Formula; Space group; Case; Functional; Remark; Result; measured
Ca1 Cu1 O2; P4/mmm, #123; -; PET-MAD-S 1.6 (machine-learned potential); -; lowest zone-centre optic mode frequency (negative when imaginary) 115.1 cm-1; -
hcp Ga; P63/mmc; -; DFT (r2SCAN); -; volume per atom 18.0 Å^3/atom; Ga (Cmcm): volume = 18.63 Å³/atom (220 K, diffraction)
K1 Li1 Na1 Se4 V1; I-4, #82; -; DFT (r2SCAN); doubtful; static dielectric constant ε0 10.4; -
ZrCu2Ni2Ga; Imm2; -0.5% biaxial strain in the (001) plane; DFT (r2SCAN); -; volume per atom 13.1 Å^3/atom; -